DFT results

crystal  space group  system  functional  result  lab value
rhombohedral LaAlO3  R-3c  +3% biaxial strain in the (11-20) plane, other dimensions held  DFT-PBEsol  theoretical smallest direct gap 3.552 eV  unstrained LaAlO3 (R-3c): band gap 5.6 eV (single crystal, optical measurement)
RuPd  P4/mmm  -  DFT-PBE  density of states within about 0.2 eV of the Fermi level 1.577 states/eV per atom; mean Fermi velocity 3.716 10⁵ m/s  -